First-principles data

Formula  Symmetry  Case  experiment  Method  Remark  Mean atomic volume [A^3/atom]
Rb2KAg3Bi2  R-3m  -  -  SOGGA  -  32.4
ZrRuMnAl  F-43m  -0.8% uniaxial strain along [001]  -  DFT-LDA  -  14.3
TiNbAl6  Cmme  -  -  r2SCAN meta-GGA  -  15.7
VFeCo$_6$  P$\bar{6}$m2, hexagonal  -  -  r2SCAN meta-GGA  doubtful  11.0
Zr$_4$Cu$_4$Si$_3$Ge  Pm, monoclinic  -  -  DFT (PBEsol)  -  15.3
Nb$_3$Mo$_3$PbGe  R3, rhombohedral  -  -  HISS  -  16.6
tetragonal YC$_2$  -  +1% uniaxial deformation along [110]  unstrained YC2 (I4/mmm): volume 13.95 Å³/atom (diffraction)  DFT-LDA  -  13.1
HgSe  P6$_3$/mmc, hexagonal  -  HgSe (F-43m): volume 28.15 Å³/atom (diffraction)  DFT (PBEsol)  -  27.9
oxammite (C$_2$H$_{10}$N$_2$O$_5$)  -  (100) biaxial strain, ε = +0.8%  unstrained C2H10N2O5 (P21212): volume 8.30 Å³/atom (diffraction)  rVV10  -  8.2
In$_4$Al$_3$P$_3$As$_4$  R3m, rhombohedral  at 4.5 GPa  -  r2SCAN meta-GGA  -  23.4
Zr$_3$MoC$_4$  R$\bar{3}$m, rhombohedral  -  -  BEEF-vdW  -  12.3
Hf$_4$SnS$_3$Se$_7$  P3m1, trigonal  -0.8% uniaxial deformation along [1$\bar{1}$00]  -  r2SCAN+D3(BJ)  -  24.3